Simulation summary

Crystal  Space group  Theory  Formation energy [eV/atom]  measured
orthorhombic Al3 Si1 Th3  Imm2  PBEsol  -0.4  -
monoclinic As4 K2 Sn1 Zn3  Cm  r2SCAN+rVV10  -0.5  -
cubic Nb3 Zr1  Fm-3m  r2SCAN  0.1  -
Ba2B3S6I  R32  HSE06  -1.2  -
KLaSe3  Pmmn  r2SCAN+rVV10  -1.7  -
monoclinic Hg1 Rb2 Te2  C2/m  r2SCAN+rVV10  -0.8  -
orthorhombic Ac1 Ge2 Mo2 Tc2  Cmmm  PBE  -0.3  -
monoclinic K2 O7 S2  C2/m  r2SCAN  -1.7  K2 O7 S2 (monoclinic, C2/c): formation enthalpy = -1984.5 kJ/mol (298 K)
tetragonal Sb2 Zr1  P4/nmm  PBEsol  -0.6  -
cubic Cl6 Cu1 K2 Sb1  Fm-3m  r2SCAN+rVV10  -1.5  -
cubic Mg1 Pt1  P2_13  r2SCAN  -0.8  formation enthalpy = -0.816 eV per atom (give or take 0.022, at 298 K, by solution calorimetry)
orthorhombic Ca2 O4 Ti1  Pbca  r2SCAN  -3.4  -
orthorhombic Ba2 Br2 O1  Ibam  r2SCAN  -2.7  -
tetragonal Al1 H1 O4 Sr3  I4/mcm  r2SCAN  -2.8  -
orthorhombic Be1 Cs1 P1  Cmcm  r2SCAN  -0.4  -
tetragonal Ba1 Bi1 Cd1 P1  I4/mmm  r2SCAN+rVV10  -0.7  -